DFT results

Task: estimate the DFT-PBE result for AuInSb2 [C2/m, no. 12].
Answer: formation energy per atom 0.0 eV/atom

Task: estimate the DFT-PBE result for PbSnSr2O6 [Fm-3m, no. 225].
Answer: V/N 15 Å³/atom

Task: estimate the DFT-r2SCAN result for InSc5N6 [P4/mmm, no. 123].
Answer: lowest optical phonon frequency at Γ (imaginary shown as negative) 104.0 cm^-1

Task: estimate the DFT-PBEsol result for a sheet of SnSe2 (remark: without LO-TO splitting).
Answer: highest Γ-point phonon frequency 259 cm^-1

Q: What does WC give for bcc Fe [Im-3m] (+4.5% biaxial strain in the (111) plane)?
A: The calculated bandgap is 0.0 eV.
When unstrained Fe (Im-3m) is measured, the band gap is 0 eV (a metal, no gap).

Task: estimate the DFT-PBEsol result for Ti2SnBaO6 [P4/mmm, no. 123] (remark: doubtful).
Answer: hole effective mass (harmonic mean over directions) 0.836 m₀

Task: estimate the DFT (LDA) result for Y2LiNaS4 [P-1, no. 2] (ordered P-1 structure) (remark: doubtful: it includes the strain energy of another functional's geometry).
Answer: configurational energy (C2/m ordering taken as zero) 19.13 meV/atom

Q: What does DFT-PBEsol give for cubic perovskite CsCdF3 [Pm-3m]?
A: The static relative permittivity is 10.

Q: What does DFT-PBEsol give for FeCoC4 [R-3m, no. 166]?
A: The formation energy per atom is 1.6 eV/atom.

Task: estimate the DFT-PBEsol result for CdSiBi2 [I-42d, no. 122].
Answer: calculated bandgap 0.0 eV

Task: estimate the DFT-PBEsol result for Ag2CsCl3 [Cmcm, no. 63].
Answer: calculated bandgap 2.3 eV

Task: estimate the revTPSS result for Co6TaGeSi [P-6] (spins alternating (0001) planes) (remark: doubtful: it includes the strain energy of another functional's geometry).
Answer: ΔE vs. the FM-initialized calculation 17.60 meV per Co atom

Task: estimate the SevenNet-l3i5 (machine-learned potential) result for SnCs2Br3I3 [R3m, no. 160].
Answer: V/N 44 Å³/atom

Task: estimate the TPSS result for AuIn [P-3m1] (remark: doubtful).
Answer: mean carrier speed at the Fermi energy 8.605 10⁵ m/s

Q: What does DFT-PBE give for ScAlO3 [R3m] (+2% uniaxial strain along [11-20]) (remark: doubtful)?
A: The average electron effective mass is 1.66 m₀.

Task: estimate the PET-OMAD-S (machine-learned potential) result for ordered Ga0.5Al0.5P [P3m1, no. 156] (at 6 GPa).
Answer: V/N 19 Å³/atom

Task: estimate the DFT-PBEsol result for TiCe2O6 [P-3m1, no. 164] (remark: doubtful).
Answer: hole effective mass (harmonic mean over directions) 1.007 m₀

Q: What does DFT-PBE give for cubic perovskite MnLaO3 (at 6 GPa)?
A: The density of states within about 0.2 eV of the Fermi energy is 0.232 states/eV per atom, the DOS spin polarization near EF is -26.28 % and the max. atomic spin moment ms is 2.919 μB.
Measurements on MnLaO3 (orthorhombic, Pnma) at ambient pressure find an ordered moment of 3.7 μB (for Mn, 4.2 K).

Task: estimate the DFT-PBEsol result for VGaRb4F12 [P-3m1, no. 164] (uniaxial strain ∥ [0001]: -1.5%).
Answer: V/N 17 Å³/atom

Q: What does PET-OMAD-S (machine-learned potential) give for Zr2SrBaO6 [Fm-3m, no. 225] ([110]–[001] shear strain: +3.38%)?
A: The strain energy per atom is 3.870 meV/atom and the shearing stress (τ) is 2.562 GPa.

Task: estimate the DFT-PBEsol result for TaSbO5 [Pm] (-3% biaxial strain in the (001) plane).
Answer: lowest optical phonon frequency at Γ (imaginary shown as negative) 87.91 cm^-1, average ε∞ 4.542 and mean long-wavelength refractive index 2.131

Task: estimate the DFT-PBE result for Zn3SSeTe [Cm, no. 8] (uniaxial strain ∥ [010]: -0.8%).
Answer: V/N 24 Å³/atom

Task: estimate the GFN1-xTB (tight binding) result for SnSi6Ge7 [R3, no. 146] (+0.8% isotropic strain within the (0001) plane).
Answer: V/N 24 Å³/atom

Task: estimate the LAK result for CrSb2 [Pnn2, no. 34].
Answer: magnetic moment 0.0 Bohr magnetons per atom
In the lab, CrSb2 (I4/mcm) shows a saturation moment per atom of 0.4 μB (saturation moment).